Simulation summary

Y2Se3 (space group R-3m), sheet, 2 layers; HSE03; calculated energy band gap 2.38 eV
TaTiSi₄ (110) (space group F222), thickness t = 4.1 Å; DFT (PBEsol); workfunction 4.18 eV
GaAlIn₃Sc₃N₈ (space group Cm); DFT-LDA; mean interatomic distance between scandium and its 6 nearest neighbouring atoms 2.215 Å
B1 silver monochloride (001), thickness t = 16.8 Å; DFT-LDA (remark: doubtful: it includes the strain energy of another functional's geometry); E_surf 0.40 J/m2
Ti4AgCu (space group P4/mmm); optB88-vdW; calculated energy band gap 0.00 eV
ordered W₀.₅Mo₀.₅Si₂ (100) (space group C2/m), thickness t = 7.8 Å; DFT (PBE); workfunction 4.39 eV
MoAs (molybdenum monoarsenide) (space group P6₃/mmc), neutral N at an interstitial site, supercell of 32 atoms; DFT (PBEsol); DOS within ~0.4 eV of EF 0.462 states/eV per atom
MgO (space group Fm-3m), (110) surface, 4.5 Å film; PBE+D3(BJ); calculated energy band gap 1.22 eV [expt.: bulk MgO (Fm-3m): band gap = 7.7 eV (approximate)]
ordered In₀.₂₅Ga₀.₇₅Sb (space group P4̄3m); DFT-LDA (remark: doubtful); G_VRH 17.38 GPa; E_VRH 46.98 GPa; frequency of the highest optical mode at Γ in the computed cell 204.8 1/cm; Poisson's ratio (Hill) 0.352; Vickers hardness (empirical model) 2.624 GPa; longitudinal sound speed in the polycrystalline material 3.632 km/s
ordered GeS₀.₅Se₀.₅, sheet; DFT (PBEsol); E_vac − E_VBM 4.42 eV
ordered CdS₀.₈Se₀.₂ (100) (space group Imm2), thickness t = 6.2 Å; PBEsol+D3; E_vac − E_VBM 5.88 eV
Heusler SnCo₂V; WC (remark: doubtful: the smearing may have much effect on the result); magnetization M 0.73 μB per atom [expt.: saturation moment per atom = 0.302 μB (L2_1 Heusler)]
rhombohedral lanthanum aluminium oxide; DFT (PBE); atomic volume 11.2 Å³/atom [expt.: volume = 11.05 Å³/atom (diffraction)]
Hf₂LaNaO₆ (space group I4̄2m); DFT (PBE); volumetric mass density 7.505 g cm⁻³; average nearest-neighbor distance ⟨dNN⟩ 2.183 Å; a 5.715 Å; lattice constant c 8.330 Å; mean interatomic distance between hafnium and its 6 nearest neighbouring atoms 2.089 Å
ZnBaAsF (100) (space group P4/nmm), thickness t = 6.3 Å; HSE06@PBE; calculated energy band gap 1.26 eV
B1 lead monoselenide, neutral vacant Se site, supercell of 32 atoms; PBE0; maximum site-projected spin moment 0.000 Bohr magnetons
InScO₃ (space group R3c); MACE-MPA-0 (machine-learned potential) (remark: without LO-TO splitting); highest optical phonon frequency at Γ 606 1/cm
CuTe (cupric telluride), P dopant on a Te site in a sheet, dopant: P, 12.5%; DFT-LDA (remark: doubtful); workfunction 4.51 eV
α-CsCl (space group Pm-3m), (110) surface, 17.3 Å film; revPBE; conduction band minimum below the vacuum level 0.87 eV
Ta2WRu (space group P4/mmm), (110) surface, 6.7 Å film; r2SCAN+SOC (remark: doubtful: it includes the strain energy of another functional's geometry); E_surf 3.10 J/m2
NbWSe4 (space group P-6m2); rev-vdW-DF2; DOS within ~0.4 eV of EF 0.408 states/eV per atom
Na₆O₂BrCl (space group Fm3̄m), neutral Br-on-Cl antisite defect, supercell of 40 atoms; r2SCAN meta-GGA; average displacement of first-nearest-neighbor atoms away from the defect site 0.022 Å; displacement d_max of the most displaced host atom 0.022 Å
In2TeSe (space group P3m1), sheet, 3 layers; DFT-LDA (remark: doubtful); E_vac − E_VBM 5.54 eV
WSSe (space group P3̄m1), sheet, 4-layer; HSE06@PBE; calculated energy band gap 1.31 eV [expt.: WSSe (P3m1): optical gap = 1.9 eV (film, 1 layer, 0 K, photoluminescence)]
SbInSe₂Te (space group R3m), neutral Se-on-Sb antisite defect, 35-atom supercell, referenced to the pure elements; DFT-LDA (remark: doubtful: it includes the strain energy of another functional's geometry); defect formation energy 1.41 eV
PbSn₃S₄ (space group Pm3̄m); r2SCAN meta-GGA; calculated energy band gap 0.00 eV
BiSbSe2Te (space group P2/m), sheet, 1 layer; PBEsol+D3(BJ); conduction band minimum below the vacuum level 4.73 eV
PbSnNb₆ (space group Pm3̄); MACE-MPA-0 (machine-learned potential); E_form -0.06 eV per atom
TaTiO₄ (space group Cmmm); DFT (PBEsol); atomic volume 11.1 Å³/atom
Bi₂YSbS₆ (space group Cm), sheet, 1-layer-thick film; PBE+rVV10L (remark: doubtful); E_vac − E_VBM 5.94 eV
TlCu₂Te₂ (space group I4/mmm), neutral Cu self-interstitial, 25-atom supercell, referenced to the pure elements; DFT (PBEsol); defect formation energy 0.35 eV
Hf₃Si₃P₈ (space group Imm2), neutral P self-interstitial, 28-atom supercell, referenced to the pure elements; DFT (PBE) (remark: doubtful: it includes the strain energy of another functional's geometry); defect formation energy 1.30 eV